| formula | symmetry | functional | volume [Å3/atom] | experiment |
|---|---|---|---|---|
| LaN$_3$ | Fmmm, orthorhombic | GGA-PBE | 19 | - |
| CaZn$_3$Ga$_2$ | P6/mmm, hexagonal | r²SCAN | 18 | - |
| Te$_2$BrCl | C2/m, monoclinic | HSE06+D3 | 30 | - |
| Lu$_5$Pd$_2$Bi | I4/mcm, tetragonal | r²SCAN+rVV10 | 24 | - |
| CeFePN | P4/nmm | r²SCAN | 16 | - |
| CaGa2As2 | P63/mmc | r²SCAN+rVV10 | 23 | - |
| BaSnGeF | P4/nmm | r²SCAN+rVV10 | 24 | - |
| Hf$_2$TcH | I-4m2, tetragonal | GGA-PBEsol | 14 | - |
| RbMgHF$_2$ | P4/mmm, tetragonal | r²SCAN+rVV10 | 13 | - |
| Sr$_2$WRe$_2$O$_{12}$ | Pba2, orthorhombic | r²SCAN | 20 | - |
| Ti$_2$Rh | I4/mmm, tetragonal | r²SCAN+rVV10 | 15 | - |
| CdTlAs | P4/nmm, tetragonal | GGA-PBE | 27 | - |
| BaCuAs | P6$_3$/mmc, hexagonal | r²SCANh | 25 | - |
| orthorhombic tungsten phosphide | - | r²SCAN | 15 | volume = 14.39 Å³/atom (diffraction) |
| CaAg$_2$SnPo$_4$ | I-42m, tetragonal | r²SCAN+rVV10 | 38 | - |
| Sr$_2$IrH$_5$ | I4mm, tetragonal | r²SCAN | 14 | - |
| Ca$_2$PdH$_6$ | Fm-3m, cubic | r²SCAN | 10 | - |
| K2TeCl4 | P4/mmm | GGA-PBE | 34 | - |
| Ir$_4$SnSi$_2$ | I4/mcm, tetragonal | r²SCAN | 16 | - |
| KZrO$_2$ | R-3m, rhombohedral | r²SCAN | 14 | - |
| CsHICl | P4/mbm, tetragonal | r²SCAN+rVV10 | 35 | - |